DFT (r2SCAN) gives the (010) surface of HfH2Se2 (C2/m) (11.4 Å film) an ionization potential of 5.91 eV.
vdW-DF-cx gives the (100) surface of BaMgY2O5 (Immm) (5.6 Å film) an ionization potential of 3.58 eV.
hybrid DFT (HSE06) predicts that a (110) slab of Ba4AsSe2 (Cmcm) (8.7 Å thick film) has an ionization potential of 2.06 eV.
DFT (LDA) gives a (110) slab of ZnTiO3 (Cmc2_1) (11.8 Å thick film) an ionization potential of 7.35 eV.
DFT (r2SCAN) predicts that the (100) surface of SrLa2S2F4 (I4/mmm) (4.0 Å film) has an ionization potential of 5.78 eV.
sX-LDA predicts that a (100) slab of LiNbWO6 (P-42_1m) (9.4 Å thick film) has an ionization potential of 9.16 eV.
TM predicts that a (110) slab of LaPtAs (I4_1md) (5.9 Å thick film) has an ionization potential of 3.62 eV.
HSE06@PBE gives a (001) slab of ordered Si0.5Ge0.5 (C2/m) (H-terminated 6.7 Å slab) (remark: doubtful: the cell's symmetry or starting geometry may have kept it from a lower structure) an ionization potential of 5.49 eV.
DFT (PBEsol) gives a (11-20) slab of GaAl2B2As5 (R3m) (3.8 Å thick film) an ionization potential of 5.43 eV.
hybrid DFT (HSE06) gives a (010) slab of CaSn2S5 (P-1) (12.8 Å thick film) an ionization potential of 6.71 eV.
DFT (r2SCAN) predicts that a (11-20) slab of LiBaP (P-6m2) (8.7 Å thick film) has an ionization potential of 2.69 eV.
hybrid DFT (HSE06) gives a two-dimensional (2D) nanosheet of Ge2Bi2S5 (P-3m1) (2-layer) an ionization potential of 6.10 eV.
DFT (r2SCAN) predicts that a (100) slab of In4GeS3 (Pmmn) (5.5 Å thick film) has an ionization potential of 4.87 eV.
hybrid DFT (HSE06) predicts that a (110) slab of K2HgTe2 (C2/m) (14.6 Å thick film) has an ionization potential of 3.87 eV.
DFT (r2SCAN) gives a (11-20) slab of CsSrBiBr6 (P312) (3.8 Å thick film) an ionization potential of 6.57 eV.
DFT (PBEsol) gives a (11-20) slab of CdInAsS (R3m) (6.3 Å thick film) an ionization potential of 5.36 eV.
vdW-DF-cx gives a (100) slab of Ba2HgSb2 (Cmc2_1) (9.7 Å thick film) an ionization potential of 3.35 eV.
DFT (r2SCAN) gives the (010) surface of HgZnS2 (Pmc21) (13.8 Å film) an ionization potential of 5.91 eV.
r2SCAN+D3(BJ)+SOC gives a sheet of HgTeCl (P-1) (1 layer) an ionization potential of 5.59 eV.
N12 gives a (10-10) slab of In6N3PAs2 (P31m) (5.8 Å thick film) an ionization potential of 4.73 eV.
MS0 predicts that the (11-20) surface of CsCrTe2 (R-3m) (8.3 Å film) has an ionization potential of 3.48 eV.
vdW-DF2 predicts that the (100) surface of Sr2ScO3Cl (P4/nmm) (8.1 Å film) has an ionization potential of 4.94 eV.
DFT (r2SCAN) gives a (11-20) slab of La2NiZnO6 (R-3) (8.2 Å thick film) an ionization potential of 6.31 eV.
DFT (r2SCAN) gives the (100) surface of Mg4MnSTe4 (I-4) (19.7 Å film) an ionization potential of 5.31 eV.
r2SCAN+D3(BJ)-ATM gives a (11-20) slab of K6O2Se (P-31m) (10.3 Å thick film) an ionization potential of 1.92 eV.
HSEsol+SOC predicts that a two-dimensional (2D) nanosheet of Sc2Sb2Se3Te3 (Cm) (2-layer) (remark: doubtful) has an ionization potential of 4.23 eV.
HSE03 gives a sheet of ZrTiS2Se2 an ionization potential of 5.66 eV.
DFT (PBEsol) gives the (001) surface of MoGe2O6 (C2/c) (10.6 Å film) an ionization potential of 5.14 eV.
r2SCAN+rVV10 gives a (11-20) slab of FrPbCO3F (P-6m2) (10.8 Å thick film) an ionization potential of 5.59 eV.
DFT (PBEsol) predicts that the (11-20) surface of CaAuSb (P63mc) (4.6 Å film) has an ionization potential of 3.78 eV.
DFT (PBEsol) gives a (11-20) slab of CdZn4Se4Te (R3m) (6.1 Å thick film) an ionization potential of 5.56 eV.
hybrid DFT (HSE06) predicts that a (001) slab of orthorhombic SrSnO3 (Pnma) (8.6 Å thick film) has an ionization potential of 6.92 eV. Experiment gives SrSnO3 (Pnma) an ionisation energy of 8.024 eV (film, 11 nm, in situ UPS).